Simulation summary

At the r2SCAN+rVV10 level, Ba2SiSe4 (space group Pnma) shows a magnetic moment of 0.00 μB/atom.
According to r2SCAN+rVV10, ZrS2 (space group Pnma) has a heat of formation of -1.79 eV/atom. Experiment gives ZrS2 (P-3m1) a formation enthalpy of -135.3 kcal/mol (298 K).
At the r²SCAN level, Pt₂W₃O₁₂ (space group #35) shows a heat of formation of -1.59 eV/atom.
According to r2SCAN+rVV10, the In₂WO₄(011) surface (space group #19) has a surface energy of 0.31 J m⁻².
According to r²SCAN, BaPtBi (space group #198) has a magnetic moment of 0.00 μB/atom.
According to HSE, Al4Sb3As (space group P63mc) has a theoretical electronic band gap of 1.54 eV.
According to GGA-PBEsol, VO₂(R) has a maximum local magnetic moment of 0.80 μB, a μ_0M_s of 0.40 T, a magnitude of the spin polarisation of the Fermi-level density of states of 87 % and a magnetic energy difference ΔE = E_other − E_FM (lowest-energy other order) of 12 meV per magnetic atom.
According to r2SCAN+rVV10, against HSE06's band edges, a H interstitial in ZnAl₂SnAs₄ (space group #82) has a donor depth below E_c of 0.59 eV, an acceptor level above the VBM of 0.94 eV, a depth of the defect's deepest level from the nearer band edge of 0.59 eV and a formation energy of H_i⁺ at the VBM of 0.95 eV.
According to r2SCANh, Ni₂V₄MoO₁₅ (space group #12) has a r2SCANh band gap of 3.01 eV.
At the r2SCAN+D4 level, Sb8Te3 (space group R-3m) shows a magnetic moment of 0.00 μB/atom.
At the r²SCAN level, V₃Be₂Si (space group #63) shows a density of 4.81 g cm⁻³, a formation energy with respect to competing phases of 137 meV atom⁻¹, a crystal binding energy relative to isolated atoms of 4.68 eV/atom and a DOS(E_F) of 0.50 per eV per atom.
According to r²SCAN, the HfNi₄Zn(211) surface (space group #216) (no spin) has a surface energy of 2.30 J m⁻².
At the r²SCAN level, the (130) surface of SrCaSiO4 (space group Pnma) shows a surface energy of 1.07 J m⁻².
According to r2SCAN+rVV10 with independent particles and G0W0's gap, at long wavelengths, AlSbO₄ (space group #33) (gap: G0W0, wavelength: 589, thickness: 500) has a zero-frequency IPA refractive index n(0) of 1.84 and a long-wavelength birefringence in the independent-particle approximation of 0.055.
At the HSE06+D3 level, famatinite InGa₃As₄ shows a magnetic moment of 0.00 μB/atom.
According to r²SCAN, the Si₃CO₄(100) surface (space group #63) has a surface energy of 1.24 J m⁻².
According to r2SCAN+rVV10, the (001) surface of TaTe2I2 (space group C2/m) has a surface energy of 0.13 J m⁻².
At the G0W0 with spin-orbit coupling level, BeAl2GeN4 (space group I-4) shows a theoretical electronic band gap of 5.16 eV.
At the r2SCAN+rVV10 level, BiScSnO₆ (space group #102) shows a B_0 of 183 GPa.
According to a hybrid's calculation of manganese's light (HSE06 ΔSCF on r2SCAN+U's structure, scaled to measurement), rock-salt MgS has a photon energy of Mn(II) emission of 1.88 eV.
At the r²SCAN level, Tm₂Ni₃Si₅ (space group #72) (remark: 4f moments left out) shows a magnetic moment of 0.00 μB/atom.
According to r²SCAN, Fe7Co12Si5 (space group C2/m) has a B_0 of 217 GPa.
According to r²SCAN, YHf₂VO₈ (space group #121) has a density of 7.47 g cm⁻³, a formation energy with respect to competing phases of 76 meV atom⁻¹ and a crystal binding energy relative to isolated atoms of 7.16 eV/atom.
According to r2SCAN+rVV10, Li₂Cr₂O₇ (space group #15) has a B_0 of 36 GPa.
According to a search for surface states (r2SCAN+rVV10), Ag₃PTe₄ (space group #31) (remark: a narrow gap among heavy atoms, without spin-orbit coupling) has a theoretical surface E_g with a semi-local functional of 0.17 eV.
According to r2SCAN+U, FeSbO₃ (space group #14) has a heat of formation of -1.52 eV/atom.
According to r²SCAN, NaHfTaV₂Ge₂O (space group #129) has a B_0 of 124 GPa.
According to r²SCAN, the BaLaAu₃(010) surface (space group #63) has a surface energy of 0.72 J m⁻².
At the r²SCAN level, the In₃AsTe₃(010) surface (space group #8) shows a surface energy of 0.36 J m⁻².
According to r²SCAN, Tl₂Ge₄O₉ (space group #176) has a B_0 of 86 GPa.
According to r²SCAN, Rb₂Zn₂ThSeS₄ (space group #63) has a heat of formation of -1.51 eV/atom.
At the r²SCAN level, ZnBe(CN₂)₂ (space group #24) shows a shear modulus of elasticity of 35 GPa and a Young's modulus of 93 GPa.